GGA-PBEsol run on MoFeAl6 (space group C2/m), +2.4% biaxial strain in the (100) plane, other dimensions held finished: density of states within about 0.2 eV of the Fermi energy = 0.556 states/eV per atom, elastic strain energy = 16.18 meV/atom, mean in-plane stress (negative in compression) = 7.337 GPa
SCAN run on monoclinic FeTi2S4 (space group #12), +3% (001) biaxial strain (remark: doubtful: the average over energy may be far from the value at the Fermi level itself, and can even change the other way) finished: density of states within about 0.2 eV of the Fermi energy = 0.538 states/eV per atom
GGA-PBEsol run on tetragonal Co6PdGaN2 (space group #123), +1.5% shear, axes [110] and [001] finished: average nearest-neighbor distance = 2.000 angstrom, smallest first-neighbour distance of gallium = 2.551 angstrom, maximum first-shell Ga–neighbour separation r_max = 2.624 angstrom
GGA-PBE run on orthorhombic In2GaAl4Sb7 (space group #44) (remark: doubtful: the gap is so narrow that the bands may be inverted) finished: m_e* = 0.03 m₀
GGA-PBEsol run on Fe2Co (space group Fmmm) (remark: doubtful) finished: density of states within about 0.2 eV of the Fermi energy = 0.677 states/eV per atom
GGA-PBE run on hexagonal Co8SiGe3 (space group #187) finished: cell volume per atom = 11.4 Å³ per atom
PET-OMat-S (machine-learned potential) run on trigonal HfCrTaN3 (space group #156) finished: cell volume per atom = 10.3 Å³ per atom
r2SCAN meta-GGA run on GeBiGaTe4, 2D form (remark: doubtful) finished: work function = 4.91 eV
MACE-MPA-0 (machine-learned potential) run on tetragonal TiTaMoCo9 (space group #99) finished: modulus of rigidity (Hill average) = 112.5 GPa, E_Hill = 287.5 GPa, single-crystal elastic constant C11 = 323.2 GPa, single-crystal elastic constant C12 = 167.1 GPa, single-crystal elastic constant C13 = 162.1 GPa, single-crystal elastic constant C33 = 310.5 GPa
WC run on rhombohedral FeCu (space group #166) finished: density of states within about 0.2 eV of the Fermi energy = 0.831 states/eV per atom, average Fermi velocity = 3.877 10⁵ m/s, spin polarization near E_F = -48.14 %, max. atomic spin moment m_s = 2.435 Bohr magnetons; vs measured: Fe0.5Cu0.5 (alloy, Fm-3m): ordered moment = 2.35 μB (for Fe, low-temperature saturation magnetization)
Stillinger-Weber (force field) run on trigonal HgZnSeTe (space group #156) finished: cell volume per atom = 28.2 Å³ per atom
r2SCAN+rVV10 run on trigonal AgSbBr4 (space group #156) (remark: doubtful: it includes the strain energy of another functional's geometry) finished: enthalpy of formation = -0.57 eV atom⁻¹
HSE03 run on CuAlSn2O6 (space group Pmm2) finished: max. atomic spin moment m_s = 0.058 Bohr magnetons
GGA-PBEsol run on rutile-type iridium(IV) oxide, +1% (110) biaxial strain finished: cell volume per atom = 10.8 Å³ per atom; vs measured: unstrained IrO2 (P42/mnm): volume = 10.68 Å³/atom (diffraction)
PET-OMAD-S (machine-learned potential) run on CrB-type strontium monosilicide, +1.2% (100) biaxial strain finished: cell volume per atom = 27.2 Å³ per atom; vs measured: unstrained SrSi (Cmcm): volume = 27.64 Å³/atom (diffraction)
GGA-PBEsol run on InBCO, 2D form finished: average nearest-neighbor distance = 1.881 angstrom, thickness between the outermost atoms = 3.394 angstrom, a-axis length = 2.983 angstrom, ⟨d⟩ from the In site to its 4 NNs = 2.089 angstrom